Calculated properties

BaLaIrH6Te (space group P2/m); r2SCAN; volume: 15.8 Å³/atom
Sr3Mg4ON4 (space group C2/m); r2SCAN; volume: 14.9 Å³/atom
Al12O17 (space group P63/mmc); r2SCAN; volume: 10.7 Å³/atom
ZnGeS2 (space group P-3m1); r2SCAN+rVV10; volume: 20.7 Å³/atom
nickel(II) metavanadate (space group Pbam); r2SCAN+U; volume: 12.3 Å³/atom; vs observed: NiV2O6 (P-1): volume = 10.88 Å³/atom (diffraction)
B-site ordered inverse spinel diiron nickel tetraoxide (space group P4122); r2SCAN+U; volume: 10.4 Å³/atom
CsY2Te3 (space group P-6m2); r2SCAN+rVV10; volume: 35.5 Å³/atom
Os9Cu7Zn2H2 (space group P3m1), spin-paired calculation; r2SCAN; volume: 12.6 Å³/atom
Pt2Hg3 (space group R-3c); r2SCAN; volume: 20.0 Å³/atom
LiIrCuZn3 (space group P3m1); r2SCAN; volume: 13.1 Å³/atom
CdP2Se3 (space group P3); r2SCANh; volume: 29.9 Å³/atom
TiPdAg2 (space group P2/m); r2SCAN; volume: 16.4 Å³/atom